| compound | space group | system | method | remark | result | experiment |
|---|---|---|---|---|---|---|
| 3R-CuFeO2 | - | - | BLYP | without LO-TO splitting | highest-frequency Γ mode without LO–TO splitting 603 cm-1 | highest zone-centre phonon 692 cm⁻¹ (delafossite 3R rhombohedral, single crystal, 300 K, polarized micro-Raman) |
| AgAsSe2 | R-3m, #166 | at the r²SCAN equilibrium geometry | CAM-B3LYP | - | calculated band-gap energy 2.46 eV | AgAsSe2 (rocksalt (B1), Fm-3m): band gap 0.9 eV |